Within MACE-MPA-0+D3(BJ) (machine-learned potential), GdGa3O6 (Cm) (+2.4% biaxial strain in the (001) plane) is found to have a volume of 13 Å³ per atom.

monoclinic SnGeSb₂Te₅ (#8) was studied in r2SCAN meta-GGA, where its formation energy equals -0.1 eV per atom.

Within PET-OMAD-S (machine-learned potential), cubic perovskite barium titanate (ε_[111] = -3.6%, uniaxial) is found to have a volume of 12 Å³ per atom. Experimentally, unstrained BaTiO3 (Pm-3m) has a volume of 12.86 Å³/atom (diffraction).

Within DFT (PBEsol), L12 AuNi₃ is found to have a density of states within about 0.2 eV of the Fermi level of 1.689 states/eV per atom, a mean Fermi velocity of 2.211 10⁵ m/s, a spin polarisation near the Fermi level of -78.71 % and a largest spin moment on one atom of 0.564 μB.

Cd3ZnSe4 (Pm) (at 8 GPa) was studied in DFT (PBEsol), where its longest distance from Zn to its first shell of neighbours equals 2.387 Å and its change in volume equals -10.72 %.

MnFe2Co2Ni7 (Pmmm) was studied in DFT (PBE), where its lattice constant a equals 3.531 Å, its lattice constant b equals 3.591 Å, its lattice constant c equals 10.59 Å, its density equals 8.603 g/cm³ and its mean distance to the nearest neighbour equals 2.479 Å.

InBN2 (R3m) was studied in DFT (PBE), where its volume equals 11 Å³ per atom.

HfNb3N4 (Imm2) (+3% biaxial strain in the (100) plane, other dimensions held) was studied in PET-OMat-S (machine-learned potential), where its energy relative to the unstrained cell equals 41.26 meV/atom and its mean in-plane stress, positive in tension equals 18.31 GPa.

Within DFT-LDA, orthorhombic Zn₃CaO₄ (#38) ((010) in-plane biaxial strain of +2%) is found to have a volume of 13 Å³ per atom.

hexagonal AlBe₃ (#187) was studied in MACE-MPA-0 (machine-learned potential) (remark: doubtful: it relaxed to a cell whose proportions differ from the given one's by over 8%), where its volume equals 10 Å³ per atom.

monoclinic sodium ferrite (#12) ((001) in-plane biaxial strain of -2%) was studied in DFT (PBEsol), where its volume equals 10 Å³ per atom. When unstrained NaFeO2 (Pna21) is measured, the volume is 13.60 Å³/atom (diffraction).

trigonal NbW₃S₇Se (#156) ((0001) in-plane biaxial strain of +2%) was studied in DFT (PBE) (remark: doubtful), where its density of states within about 0.4 eV of the Fermi level equals 0.194 states/eV per atom.

Within PBE+D3, cubic sodium arsenide (#225) (remark: without LO-TO splitting) is found to have a highest zone-center phonon of 181 cm⁻¹.

Within r2SCAN meta-GGA, hexagonal Ti₃Si₃N₈ (#174) is found to have a theoretical band gap of 2.3 eV.

Within GW (G₀W₀@PBE), zinc-blende beryllium selenide (#216) is found to have a theoretical band gap of 3.8 eV. Measurements on it find a band gap of 4.0 eV.

trigonal Ti₃Sr₂BaO₉ (#164) (+2% biaxial strain in (0001), no Poisson relaxation) was studied in MACE-MPA-0 (machine-learned potential), where its energy relative to the unstrained cell equals 12.65 meV/atom and its mean in-plane stress, positive in tension equals 7.713 GPa.

Within MS2, cubic Si₄Ge₃C (#215) (ε_[111] = -1%, uniaxial) is found to have a theoretical band gap of 0.0 eV.

Within PBE0, trigonal ordered In₀.₅Ga₀.₅As (#156) (cell parameters taken from InGaSb₂) (remark: doubtful: the run may have ended in a false, metastable or unconverged electronic or spin state) is found to have a theoretical smallest direct gap of 0.614 eV. As measured, unstrained In0.5Ga0.5As (alloy, F-43m) has a band gap of 0.75 eV.

Within PBE+U, tetragonal cupric oxide (#131) is found to have a volume of 11 Å³ per atom. In experiments on CuO (C2/c), the volume is 9.85 Å³/atom (diffraction).

Within DFT (PBE), rhombohedral Zr₈O₁₃ (#148) is found to have a bulk modulus of 144 GPa.

AlB2-type yttrium diboride (#191) (ε_[112̄0] = -1%, uniaxial) was studied in DFT-LDA, where its density of states within about 0.2 eV of the Fermi level equals 0.333 states/eV per atom and its mean Fermi velocity equals 5.999 10⁵ m/s.

monoclinic GaCuCl₄ (#12) was studied in DFT-LDA, where its electron effective mass equals 0.56 electron masses.

YScGaN3 (Imm2) was studied in PBEsol0, where its theoretical band gap equals 2.6 eV.

Within r2SCAN meta-GGA, hexagonal actinium nitride (#186) (remark: without LO-TO splitting) is found to have a highest zone-center phonon of 390 cm⁻¹.